Calculated properties

SrSnZr2O6 [P4/mmm] by PBE -> lattice constant a 4.173 Å, lattice constant c 8.352 Å, density 5.535 g/cm³, mean distance to the nearest neighbour 2.257 Å
MnVO4 [Cmmm] by PBE -> lattice constant a 6.354 Å, lattice constant b 6.437 Å, lattice constant c 2.862 Å, density 4.820 g/cm³, mean distance to the nearest neighbour 1.908 Å, shortest distance from V to its first shell of neighbours 1.912 Å
CdNiSe₂ [R3m, rhombohedral], biaxially strained by +0.8% in the (0001) plane by PBE -> lattice constant a 4.111 Å, lattice constant c 19.90 Å, density 5.627 g/cm³, mean distance to the nearest neighbour 2.443 Å, shortest distance from Ni to its first shell of neighbours 2.358 Å, longest distance from Ni to its first shell of neighbours 2.419 Å
monoclinic hafnium(IV) oxide, biaxially strained by +1% in the (010) plane by PBEsol -> lattice constant a 5.150 Å, lattice constant b 5.131 Å, lattice constant c 5.318 Å, density 10.09 g/cm³, mean distance to the nearest neighbour 2.072 Å, shortest distance from O to its first shell of neighbours 2.037 Å; vs measured: HfO2 (P21/c): a = 5.116, b = 5.172, c = 5.295 Å (on the paper's own axes); unstrained HfO2 (monoclinic, P21/c): density = 10.3 g/cm³ (powder)
Ni2Ga4O9 [Pbam] by PBE+U -> lattice constant a 7.532 Å, lattice constant b 8.270 Å, lattice constant c 6.353 Å
Cu₂InAlO₄ [R3̄m, rhombohedral], uniaxial strain ε = +1% along [0001] by PBEsol -> lattice constant a 3.050 Å, lattice constant c 34.91 Å, density 5.899 g/cm³, mean distance to the nearest neighbour 1.901 Å, shortest distance from Cu to its first shell of neighbours 1.846 Å, longest distance from Cu to its first shell of neighbours 1.855 Å
VNb₂TaO₈ [P2/m, monoclinic], uniaxial strain ε = +2% along [100] by PBE -> lattice constant a 4.939 Å, lattice constant c 9.595 Å, density 6.486 g/cm³, mean distance to the nearest neighbour 1.981 Å, mean transverse strain -0.811 %
Zr₃N [R3̄c, rhombohedral], biaxially strained by -2.25% in the (0001) plane by PBEsol -> lattice constant a 5.485 Å, lattice constant c 15.85 Å, density 6.939 g/cm³, mean distance to the nearest neighbour 2.231 Å, shortest distance from N to its first shell of neighbours 2.231 Å, longest distance from N to its first shell of neighbours 2.231 Å